r2SCAN+rVV10 run on CuInSiS4 in I-4 finished: lattice thermal conductivity along the a axis at 300 K from the Boltzmann transport equation with r2SCAN = 6.89 W/(m K), κL along b at 300 K (r2SCAN, phonon BTE) = 6.89 W/(m K), lattice thermal conductivity along [001] at 300 K obtained by solving the BTE with r2SCAN force constants = 9.78 W/(m K), κ-weighted median phonon MFP (r2SCAN, BTE, 300 K) = 150.9 nm, κL (avg., isotopically pure, 300 K, r2SCAN-BTE) = 7.90 W/(m K), relative weight of four-phonon processes in the scattering of heat-conducting phonons at 300 K (r2SCAN Boltzmann transport) = 15.5 %
r2SCAN+rVV10 run on ordered SrSe0.25S0.75 in C2/m finished: lattice thermal conductivity along the a axis at 300 K from the Boltzmann transport equation with r2SCAN = 7.55 W/(m K), κL along b at 300 K (r2SCAN, phonon BTE) = 8.11 W/(m K), lattice thermal conductivity along [001] at 300 K obtained by solving the BTE with r2SCAN force constants = 6.76 W/(m K), κ-weighted median phonon MFP (r2SCAN, BTE, 300 K) = 45.0 nm, κL (avg., isotopically pure, 300 K, r2SCAN-BTE) = 7.56 W/(m K), relative weight of four-phonon processes in the scattering of heat-conducting phonons at 300 K (r2SCAN Boltzmann transport) = 7.0 %
r2SCAN meta-GGA run on Ca2BiO2(AsO4) in Cmc2_1 finished: lattice thermal conductivity along the a axis at 300 K from the Boltzmann transport equation with r2SCAN = 1.76 W/(m K), κL along b at 300 K (r2SCAN, phonon BTE) = 1.08 W/(m K), lattice thermal conductivity along [001] at 300 K obtained by solving the BTE with r2SCAN force constants = 2.62 W/(m K), κ-weighted median phonon MFP (r2SCAN, BTE, 300 K) = 18.1 nm, κL (avg., isotopically pure, 300 K, r2SCAN-BTE) = 1.82 W/(m K), relative weight of four-phonon processes in the scattering of heat-conducting phonons at 300 K (r2SCAN Boltzmann transport) = 12.3 %
r2SCAN meta-GGA run on ordered MgSiAs1.5P0.5 in C2 finished: lattice thermal conductivity along the a axis at 300 K from the Boltzmann transport equation with r2SCAN = 18.01 W/(m K), κL along b at 300 K (r2SCAN, phonon BTE) = 17.03 W/(m K), lattice thermal conductivity along [001] at 300 K obtained by solving the BTE with r2SCAN force constants = 17.70 W/(m K), κ-weighted median phonon MFP (r2SCAN, BTE, 300 K) = 219.7 nm, κL (avg., isotopically pure, 300 K, r2SCAN-BTE) = 17.84 W/(m K), relative weight of four-phonon processes in the scattering of heat-conducting phonons at 300 K (r2SCAN Boltzmann transport) = 7.6 %
r2SCAN+rVV10 run on Mo3Se3I in R-3 (remark: without scattering by electrons; metallic, and in good metals electrons carry most of the heat; the lattice part leaves out scattering by electrons, so may be too high) finished: lattice thermal conductivity along the a axis at 300 K from the Boltzmann transport equation with r2SCAN = 4.05 W/(m K), κL along b at 300 K (r2SCAN, phonon BTE) = 4.05 W/(m K), lattice thermal conductivity along [001] at 300 K obtained by solving the BTE with r2SCAN force constants = 4.23 W/(m K), κL (avg., isotopically pure, 300 K, r2SCAN-BTE) = 4.14 W/(m K), LTC in the direction of easiest heat flow at 300 K from the phonon Boltzmann equation at the r2SCAN level = 4.23 W/(m K)
r2SCAN meta-GGA run on ZrVO4 in P2/c (remark: without scattering by spins) finished: lattice thermal conductivity along the a axis at 300 K from the Boltzmann transport equation with r2SCAN = 9.55 W/(m K), κL along b at 300 K (r2SCAN, phonon BTE) = 6.31 W/(m K), lattice thermal conductivity along [001] at 300 K obtained by solving the BTE with r2SCAN force constants = 10.27 W/(m K), κL (avg., isotopically pure, 300 K, r2SCAN-BTE) = 8.84 W/(m K), LTC in the direction of easiest heat flow at 300 K from the phonon Boltzmann equation at the r2SCAN level = 10.79 W/(m K)
r2SCAN meta-GGA run on forsterite (Mg2SiO4) in Pnma finished: lattice thermal conductivity along the a axis at 300 K from the Boltzmann transport equation with r2SCAN = 6.55 W/(m K), κL along b at 300 K (r2SCAN, phonon BTE) = 12.05 W/(m K), lattice thermal conductivity along [001] at 300 K obtained by solving the BTE with r2SCAN force constants = 13.91 W/(m K), κ-weighted median phonon MFP (r2SCAN, BTE, 300 K) = 29.8 nm, κL (avg., isotopically pure, 300 K, r2SCAN-BTE) = 11.06 W/(m K), relative weight of four-phonon processes in the scattering of heat-conducting phonons at 300 K (r2SCAN Boltzmann transport) = 4.1 % [experiment: thermal conductivity 5.03 W/(m K) (forsterite, 293 K), thermal conductivity 0.034 W/(cm K) (ceramic, 298 K, sintered, bulk density 2.8 g/cm3)]
r2SCAN meta-GGA run on PbNiF6 in R-3 (remark: without scattering by spins) finished: lattice thermal conductivity along the a axis at 300 K from the Boltzmann transport equation with r2SCAN = 4.62 W/(m K), κL along b at 300 K (r2SCAN, phonon BTE) = 4.62 W/(m K), lattice thermal conductivity along [001] at 300 K obtained by solving the BTE with r2SCAN force constants = 6.72 W/(m K), κL (avg., isotopically pure, 300 K, r2SCAN-BTE) = 5.32 W/(m K), LTC in the direction of easiest heat flow at 300 K from the phonon Boltzmann equation at the r2SCAN level = 6.72 W/(m K)
r2SCAN+rVV10 run on MgZn2S3 in Cmc2_1 finished: lattice thermal conductivity along the a axis at 300 K from the Boltzmann transport equation with r2SCAN = 14.56 W/(m K), κL along b at 300 K (r2SCAN, phonon BTE) = 15.52 W/(m K), lattice thermal conductivity along [001] at 300 K obtained by solving the BTE with r2SCAN force constants = 17.01 W/(m K), κ-weighted median phonon MFP (r2SCAN, BTE, 300 K) = 261.8 nm, κL (avg., isotopically pure, 300 K, r2SCAN-BTE) = 16.20 W/(m K), relative weight of four-phonon processes in the scattering of heat-conducting phonons at 300 K (r2SCAN Boltzmann transport) = 11.0 %
r2SCAN meta-GGA run on ErVO4 in I41/amd finished: lattice thermal conductivity along the a axis at 300 K from the Boltzmann transport equation with r2SCAN = 7.27 W/(m K), κL along b at 300 K (r2SCAN, phonon BTE) = 7.27 W/(m K), lattice thermal conductivity along [001] at 300 K obtained by solving the BTE with r2SCAN force constants = 8.98 W/(m K), κ-weighted median phonon MFP (r2SCAN, BTE, 300 K) = 33.1 nm, κL (avg., isotopically pure, 300 K, r2SCAN-BTE) = 7.86 W/(m K), relative weight of four-phonon processes in the scattering of heat-conducting phonons at 300 K (r2SCAN Boltzmann transport) = 6.0 %
r2SCAN meta-GGA run on Cu2ZnGeTeSe3 in Cm (remark: without scattering by electrons) finished: lattice thermal conductivity along the a axis at 300 K from the Boltzmann transport equation with r2SCAN = 6.63 W/(m K), κL along b at 300 K (r2SCAN, phonon BTE) = 6.45 W/(m K), lattice thermal conductivity along [001] at 300 K obtained by solving the BTE with r2SCAN force constants = 6.01 W/(m K), κL (avg., isotopically pure, 300 K, r2SCAN-BTE) = 6.40 W/(m K), LTC in the direction of easiest heat flow at 300 K from the phonon Boltzmann equation at the r2SCAN level = 6.64 W/(m K)
r2SCAN meta-GGA run on KCuTe in P6_3/mmc finished: lattice thermal conductivity along the a axis at 300 K from the Boltzmann transport equation with r2SCAN = 3.69 W/(m K), κL along b at 300 K (r2SCAN, phonon BTE) = 3.69 W/(m K), lattice thermal conductivity along [001] at 300 K obtained by solving the BTE with r2SCAN force constants = 1.11 W/(m K), κ-weighted median phonon MFP (r2SCAN, BTE, 300 K) = 24.1 nm, κL (avg., isotopically pure, 300 K, r2SCAN-BTE) = 2.87 W/(m K), relative weight of four-phonon processes in the scattering of heat-conducting phonons at 300 K (r2SCAN Boltzmann transport) = 14.0 %
r2SCAN meta-GGA run on sulvanite-type Cu3NbS4 finished: lattice thermal conductivity along the a axis at 300 K from the Boltzmann transport equation with r2SCAN = 4.24 W/(m K), κL along b at 300 K (r2SCAN, phonon BTE) = 4.24 W/(m K), lattice thermal conductivity along [001] at 300 K obtained by solving the BTE with r2SCAN force constants = 4.24 W/(m K), κ-weighted median phonon MFP (r2SCAN, BTE, 300 K) = 51.6 nm, κL (avg., isotopically pure, 300 K, r2SCAN-BTE) = 4.28 W/(m K), relative weight of four-phonon processes in the scattering of heat-conducting phonons at 300 K (r2SCAN Boltzmann transport) = 9.5 % [experiment: thermal conductivity 2.71 W/(m K) (polycrystal, 323 K, laser flash)]
r2SCAN meta-GGA run on Mg2Zn3SeS4 in I-4m2 finished: lattice thermal conductivity along the a axis at 300 K from the Boltzmann transport equation with r2SCAN = 15.84 W/(m K), κL along b at 300 K (r2SCAN, phonon BTE) = 15.84 W/(m K), lattice thermal conductivity along [001] at 300 K obtained by solving the BTE with r2SCAN force constants = 8.64 W/(m K), κ-weighted median phonon MFP (r2SCAN, BTE, 300 K) = 112.2 nm, κL (avg., isotopically pure, 300 K, r2SCAN-BTE) = 14.13 W/(m K), relative weight of four-phonon processes in the scattering of heat-conducting phonons at 300 K (r2SCAN Boltzmann transport) = 11.8 %
r2SCAN meta-GGA run on Ga-jadeite (NaGaSi2O6) finished: lattice thermal conductivity along the a axis at 300 K from the Boltzmann transport equation with r2SCAN = 6.10 W/(m K), κL along b at 300 K (r2SCAN, phonon BTE) = 6.11 W/(m K), lattice thermal conductivity along [001] at 300 K obtained by solving the BTE with r2SCAN force constants = 9.35 W/(m K), κ-weighted median phonon MFP (r2SCAN, BTE, 300 K) = 32.0 nm, κL (avg., isotopically pure, 300 K, r2SCAN-BTE) = 7.29 W/(m K), relative weight of four-phonon processes in the scattering of heat-conducting phonons at 300 K (r2SCAN Boltzmann transport) = 7.0 %
r2SCAN meta-GGA run on CuGeF6 in P-1 (remark: without scattering by spins) finished: lattice thermal conductivity along the a axis at 300 K from the Boltzmann transport equation with r2SCAN = 4.13 W/(m K), κL along b at 300 K (r2SCAN, phonon BTE) = 3.92 W/(m K), lattice thermal conductivity along [001] at 300 K obtained by solving the BTE with r2SCAN force constants = 6.46 W/(m K), κL (avg., isotopically pure, 300 K, r2SCAN-BTE) = 4.98 W/(m K), LTC in the direction of easiest heat flow at 300 K from the phonon Boltzmann equation at the r2SCAN level = 6.52 W/(m K)
r2SCAN meta-GGA run on Ba2Zr7O16 in R-3 finished: lattice thermal conductivity along the a axis at 300 K from the Boltzmann transport equation with r2SCAN = 4.46 W/(m K), κL along b at 300 K (r2SCAN, phonon BTE) = 4.46 W/(m K), lattice thermal conductivity along [001] at 300 K obtained by solving the BTE with r2SCAN force constants = 5.94 W/(m K), κ-weighted median phonon MFP (r2SCAN, BTE, 300 K) = 35.7 nm, κL (avg., isotopically pure, 300 K, r2SCAN-BTE) = 4.97 W/(m K), relative weight of four-phonon processes in the scattering of heat-conducting phonons at 300 K (r2SCAN Boltzmann transport) = 4.0 %
r2SCAN meta-GGA run on Cd2SiO5 in Imm2 finished: lattice thermal conductivity along the a axis at 300 K from the Boltzmann transport equation with r2SCAN = 1.46 W/(m K), κL along b at 300 K (r2SCAN, phonon BTE) = 1.28 W/(m K), lattice thermal conductivity along [001] at 300 K obtained by solving the BTE with r2SCAN force constants = 1.45 W/(m K), κ-weighted median phonon MFP (r2SCAN, BTE, 300 K) = 35.2 nm, κL (avg., isotopically pure, 300 K, r2SCAN-BTE) = 1.40 W/(m K), relative weight of four-phonon processes in the scattering of heat-conducting phonons at 300 K (r2SCAN Boltzmann transport) = 28.9 %
r2SCAN meta-GGA run on ordered BeSn0.5Ge0.5P2 in I-4 finished: lattice thermal conductivity along the a axis at 300 K from the Boltzmann transport equation with r2SCAN = 41.50 W/(m K), κL along b at 300 K (r2SCAN, phonon BTE) = 41.50 W/(m K), lattice thermal conductivity along [001] at 300 K obtained by solving the BTE with r2SCAN force constants = 35.71 W/(m K), κ-weighted median phonon MFP (r2SCAN, BTE, 300 K) = 415.2 nm, κL (avg., isotopically pure, 300 K, r2SCAN-BTE) = 47.14 W/(m K), relative weight of four-phonon processes in the scattering of heat-conducting phonons at 300 K (r2SCAN Boltzmann transport) = 5.2 %
r2SCAN meta-GGA run on BaSiO3 in R-3m finished: lattice thermal conductivity along the a axis at 300 K from the Boltzmann transport equation with r2SCAN = 3.33 W/(m K), κL along b at 300 K (r2SCAN, phonon BTE) = 3.33 W/(m K), lattice thermal conductivity along [001] at 300 K obtained by solving the BTE with r2SCAN force constants = 5.80 W/(m K), κ-weighted median phonon MFP (r2SCAN, BTE, 300 K) = 24.5 nm, κL (avg., isotopically pure, 300 K, r2SCAN-BTE) = 4.17 W/(m K), relative weight of four-phonon processes in the scattering of heat-conducting phonons at 300 K (r2SCAN Boltzmann transport) = 6.7 %
r2SCAN+rVV10 run on ilmenite CdTiO3 in R-3 finished: lattice thermal conductivity along the a axis at 300 K from the Boltzmann transport equation with r2SCAN = 7.16 W/(m K), κL along b at 300 K (r2SCAN, phonon BTE) = 7.16 W/(m K), lattice thermal conductivity along [001] at 300 K obtained by solving the BTE with r2SCAN force constants = 6.11 W/(m K), κ-weighted median phonon MFP (r2SCAN, BTE, 300 K) = 62.5 nm, κL (avg., isotopically pure, 300 K, r2SCAN-BTE) = 6.88 W/(m K), relative weight of four-phonon processes in the scattering of heat-conducting phonons at 300 K (r2SCAN Boltzmann transport) = 6.7 %
r2SCAN+rVV10 run on Cu3TaTe2Se2 in Cmm2 finished: lattice thermal conductivity along the a axis at 300 K from the Boltzmann transport equation with r2SCAN = 5.03 W/(m K), κL along b at 300 K (r2SCAN, phonon BTE) = 4.78 W/(m K), lattice thermal conductivity along [001] at 300 K obtained by solving the BTE with r2SCAN force constants = 4.66 W/(m K), κ-weighted median phonon MFP (r2SCAN, BTE, 300 K) = 86.7 nm, κL (avg., isotopically pure, 300 K, r2SCAN-BTE) = 4.87 W/(m K), relative weight of four-phonon processes in the scattering of heat-conducting phonons at 300 K (r2SCAN Boltzmann transport) = 7.1 %
r2SCAN meta-GGA run on InGeO3 in P-31m finished: lattice thermal conductivity along the a axis at 300 K from the Boltzmann transport equation with r2SCAN = 23.51 W/(m K), κL along b at 300 K (r2SCAN, phonon BTE) = 23.51 W/(m K), lattice thermal conductivity along [001] at 300 K obtained by solving the BTE with r2SCAN force constants = 12.70 W/(m K), κ-weighted median phonon MFP (r2SCAN, BTE, 300 K) = 227.4 nm, κL (avg., isotopically pure, 300 K, r2SCAN-BTE) = 20.09 W/(m K), relative weight of four-phonon processes in the scattering of heat-conducting phonons at 300 K (r2SCAN Boltzmann transport) = 4.0 %
r2SCAN+rVV10 run on ZrS3 in P2_1/m finished: lattice thermal conductivity along the a axis at 300 K from the Boltzmann transport equation with r2SCAN = 11.63 W/(m K), κL along b at 300 K (r2SCAN, phonon BTE) = 23.22 W/(m K), lattice thermal conductivity along [001] at 300 K obtained by solving the BTE with r2SCAN force constants = 1.94 W/(m K), κ-weighted median phonon MFP (r2SCAN, BTE, 300 K) = 66.6 nm, κL (avg., isotopically pure, 300 K, r2SCAN-BTE) = 12.42 W/(m K), relative weight of four-phonon processes in the scattering of heat-conducting phonons at 300 K (r2SCAN Boltzmann transport) = 9.0 %
r2SCAN meta-GGA run on alpha-SrSiO3 in C2/c finished: lattice thermal conductivity along the a axis at 300 K from the Boltzmann transport equation with r2SCAN = 2.67 W/(m K), κL along b at 300 K (r2SCAN, phonon BTE) = 2.66 W/(m K), lattice thermal conductivity along [001] at 300 K obtained by solving the BTE with r2SCAN force constants = 3.41 W/(m K), κ-weighted median phonon MFP (r2SCAN, BTE, 300 K) = 31.8 nm, κL (avg., isotopically pure, 300 K, r2SCAN-BTE) = 3.01 W/(m K), relative weight of four-phonon processes in the scattering of heat-conducting phonons at 300 K (r2SCAN Boltzmann transport) = 7.3 %
r2SCAN+rVV10 run on As2TeSe2 in C2/m finished: lattice thermal conductivity along the a axis at 300 K from the Boltzmann transport equation with r2SCAN = 0.62 W/(m K), κL along b at 300 K (r2SCAN, phonon BTE) = 2.73 W/(m K), lattice thermal conductivity along [001] at 300 K obtained by solving the BTE with r2SCAN force constants = 0.83 W/(m K), κ-weighted median phonon MFP (r2SCAN, BTE, 300 K) = 9.5 nm, κL (avg., isotopically pure, 300 K, r2SCAN-BTE) = 1.39 W/(m K), relative weight of four-phonon processes in the scattering of heat-conducting phonons at 300 K (r2SCAN Boltzmann transport) = 11.5 %
r2SCAN meta-GGA run on orthorhombic CaTiO3 in Pnma finished: lattice thermal conductivity along the a axis at 300 K from the Boltzmann transport equation with r2SCAN = 3.38 W/(m K), κL along b at 300 K (r2SCAN, phonon BTE) = 3.02 W/(m K), lattice thermal conductivity along [001] at 300 K obtained by solving the BTE with r2SCAN force constants = 3.06 W/(m K), κ-weighted median phonon MFP (r2SCAN, BTE, 300 K) = 1.5 nm, κL (avg., isotopically pure, 300 K, r2SCAN-BTE) = 3.18 W/(m K), relative weight of four-phonon processes in the scattering of heat-conducting phonons at 300 K (r2SCAN Boltzmann transport) = 20.3 % [experiment: thermal conductivity 0.0439 W/(cm K), or 4.39 W/(m K) (335.2 K), thermal conductivity 4.06 W/(m K) (polycrystal, 95.2% dense, 320 K, less the electrons' part, laser flash)]
r2SCAN meta-GGA run on CaTi2SnO6 in Amm2 finished: lattice thermal conductivity along the a axis at 300 K from the Boltzmann transport equation with r2SCAN = 6.79 W/(m K), κL along b at 300 K (r2SCAN, phonon BTE) = 5.46 W/(m K), lattice thermal conductivity along [001] at 300 K obtained by solving the BTE with r2SCAN force constants = 3.37 W/(m K), κ-weighted median phonon MFP (r2SCAN, BTE, 300 K) = 21.5 nm, κL (avg., isotopically pure, 300 K, r2SCAN-BTE) = 5.26 W/(m K), relative weight of four-phonon processes in the scattering of heat-conducting phonons at 300 K (r2SCAN Boltzmann transport) = 5.4 %
r2SCAN+rVV10 run on AgCdGaTe3 in Cm finished: lattice thermal conductivity along the a axis at 300 K from the Boltzmann transport equation with r2SCAN = 1.42 W/(m K), κL along b at 300 K (r2SCAN, phonon BTE) = 1.88 W/(m K), lattice thermal conductivity along [001] at 300 K obtained by solving the BTE with r2SCAN force constants = 1.47 W/(m K), κ-weighted median phonon MFP (r2SCAN, BTE, 300 K) = 41.5 nm, κL (avg., isotopically pure, 300 K, r2SCAN-BTE) = 1.61 W/(m K), relative weight of four-phonon processes in the scattering of heat-conducting phonons at 300 K (r2SCAN Boltzmann transport) = 30.0 %
r2SCAN+rVV10 run on ordered AgInSe0.5S1.5 in C2 finished: lattice thermal conductivity along the a axis at 300 K from the Boltzmann transport equation with r2SCAN = 0.62 W/(m K), κL along b at 300 K (r2SCAN, phonon BTE) = 0.44 W/(m K), lattice thermal conductivity along [001] at 300 K obtained by solving the BTE with r2SCAN force constants = 0.58 W/(m K), κ-weighted median phonon MFP (r2SCAN, BTE, 300 K) = 3.5 nm, κL (avg., isotopically pure, 300 K, r2SCAN-BTE) = 0.54 W/(m K), relative weight of four-phonon processes in the scattering of heat-conducting phonons at 300 K (r2SCAN Boltzmann transport) = 36.5 %
r2SCAN meta-GGA run on GdAgTe2 in P-421m (remark: without scattering by spins) finished: lattice thermal conductivity along the a axis at 300 K from the Boltzmann transport equation with r2SCAN = 0.97 W/(m K), κL along b at 300 K (r2SCAN, phonon BTE) = 0.97 W/(m K), lattice thermal conductivity along [001] at 300 K obtained by solving the BTE with r2SCAN force constants = 1.00 W/(m K), κL (avg., isotopically pure, 300 K, r2SCAN-BTE) = 0.98 W/(m K), LTC in the direction of easiest heat flow at 300 K from the phonon Boltzmann equation at the r2SCAN level = 1.00 W/(m K)
r2SCAN meta-GGA run on Ag2HfTe3 in C2/m finished: lattice thermal conductivity along the a axis at 300 K from the Boltzmann transport equation with r2SCAN = 0.76 W/(m K), κL along b at 300 K (r2SCAN, phonon BTE) = 1.02 W/(m K), lattice thermal conductivity along [001] at 300 K obtained by solving the BTE with r2SCAN force constants = 0.62 W/(m K), κ-weighted median phonon MFP (r2SCAN, BTE, 300 K) = 38.5 nm, κL (avg., isotopically pure, 300 K, r2SCAN-BTE) = 0.81 W/(m K), relative weight of four-phonon processes in the scattering of heat-conducting phonons at 300 K (r2SCAN Boltzmann transport) = 19.0 %